DFT results

Formula & Symmetry & System & experimental value & Functional & Remark & Result \\
\hline
TiW4 & Fmmm, no. 69 & - & - & GGA-PBE & - & density of states within about 0.2 eV of the Fermi level 0.670 states/eV per atom \\
SiPb & P63mc, no. 186 & cell parameters taken from SiIn & - & r²SCAN & - & density of states within about 0.2 eV of the Fermi level 0.234 states/eV per atom; mean Fermi velocity 4.952 10⁵ m/s \\
MnCoAsCl & P3m1 & at 4 GPa & - & GGA-PBEsol & - & density of states within about 0.2 eV of the Fermi level 0.656 states/eV per atom; mean Fermi velocity 2.348 10⁵ m/s; spin polarisation near the Fermi level -21.36 %; largest spin moment on one atom 2.643 μB \\
BaFe2PbO6 & P4/mmm, no. 123 & (001) in-plane biaxial strain of -2.4%, no out-of-plane cell relaxation & - & GGA-PBEsol & - & density of states within about 0.2 eV of the Fermi level 0.300 states/eV per atom; spin polarisation near the Fermi level -1.88 %; largest spin moment on one atom 2.642 μB; mean in-plane stress, positive in tension -9.306 GPa \\
B2 TiAu & Pm-3m, no. 221 & - & TiAu (orthorhombic Pmma): ordered moment = 0.15 μB (for Ti, neutron diffraction) & RPBE & - & density of states within about 0.2 eV of the Fermi level 1.093 states/eV per atom; spin polarisation near the Fermi level 27.33 %; largest spin moment on one atom 0.648 μB \\
CoNiSi4 & P4/mmm & - & - & DFT-LDA & - & density of states within about 0.2 eV of the Fermi level 0.180 states/eV per atom \\
ZnZr2NiIn & Cmmm, no. 65 & external pressure of 5 GPa & - & r²SCAN & - & density of states within about 0.2 eV of the Fermi level 0.525 states/eV per atom \\
L11 NiCu & R-3m & +2% biaxial strain in the (0001) plane & - & GGA-PBEsol & doubtful & density of states within about 0.2 eV of the Fermi level 0.890 states/eV per atom; spin polarisation near the Fermi level -17.00 % \\
SbVSe4 & P-6m2, no. 187 & - & - & PBE+D3(BJ) & - & density of states within about 0.2 eV of the Fermi level 0.422 states/eV per atom; spin polarisation near the Fermi level -22.41 %; largest spin moment on one atom 0.972 μB \\
tungsten phosphide & P-6m2, no. 187 & - & - & PW91+SOC & - & density of states within about 0.2 eV of the Fermi level 0.384 states/eV per atom; mean Fermi velocity 6.669 10⁵ m/s \\
Si4CGe3 & Amm2 & - & - & GGA-PBE & - & density of states within about 0.2 eV of the Fermi level 0.103 states/eV per atom \\
BaSrFeBiO6 & F-43m, no. 216 & - & - & GGA-PBEsol & not the ground state; doubtful & density of states within about 0.2 eV of the Fermi level 0.170 states/eV per atom; spin polarisation near the Fermi level -79.52 % \\
BaTaS3 & P63/mmc, no. 194 & cell parameters taken from BaTiS3 & - & GGA-PBE & - & density of states within about 0.2 eV of the Fermi level 0.282 states/eV per atom \\
rock-salt zirconium monoxide & Fm-3m, no. 225 & - & - & DFT-LDA & doubtful & density of states within about 0.2 eV of the Fermi level 0.434 states/eV per atom \\
TaMoAs2Cl2 & P-6m2, no. 187 & - & - & WC & - & density of states within about 0.2 eV of the Fermi level 0.622 states/eV per atom \\
MgY2NiCd & Cmmm, no. 65 & - & - & LAK & - & density of states within about 0.2 eV of the Fermi level 0.737 states/eV per atom \\